crystal, symmetry, system, method, atomic volume [Å^3/atom], observed
monoclinic cadmium mercury telluride (Cd5HgTe6), C2/m, pressure: 3 GPa, PET-MAD-S 1.6 (machine-learned potential), 27, -
tetragonal Ag-Co-Al compound Ag2CoAl, P4/mmm, pressure: 4 GPa, PBEsol, 14, -
orthorhombic Ba1 S1 Sn1 Te1, Pmm2, -, PBEsol, 33, -
cubic Ag2O, -, (001) plane strained biaxially by -0.5%, SCAN, 18, unstrained Ag2O (Pn-3m): volume = 17.98 Å³/atom (diffraction)
β-Si3N4, P6_3/m, initially P63/m, LDA, 10, "volume = 10.40 Å³/atom (295 K, diffraction)"
monoclinic Al1 As6 Ga6 Sb1, Cm, (001) plane strained biaxially by +0.8%, PBEsol, 24, -
monoclinic Ga1 Se1 Te1 Tl1, C2, -, PBE, 31, -
cubic As1 Cl6 K2 Na1, Fm-3m, pressure: 2 GPa, PBEsol, 25, -
tetragonal Zr-Ni compound ZrNi, P4/mmm, pressure: 7.5 GPa, PBEsol, 15, ZrNi (Cmcm) at ambient pressure: volume = 16.65 Å³/atom (diffraction)
CdHgZn2S4, P3m1, -1% biaxial strain in the (0001) plane, PBE, 23, -
hexagonal Ti-Ga compound Ti2Ga, P6_3/mmc, -, PBE, 16, volume = 16.15 Å³/atom (diffraction)
CuAu-ordered Ga2PAs, -, -, r2SCAN, 21, -
hexagonal Li-Mg compound LiMg, P-6m2, (10-10) plane strained biaxially by -1.5%, CHGNet 0.3.0 (machine-learned potential), 21, -
tetragonal Cd1 Ge1 S2, I4/mcm, -, rev-vdW-DF2, 26, -
cubic BaF2, Fm-3m, -, PBE, 21, volume = 19.86 Å³/atom (diffraction)
monoclinic zirconium platinum sulfide (ZrPtS4), P2/m, -, MACE-MPA-0+D3(BJ) (machine-learned potential), 20, -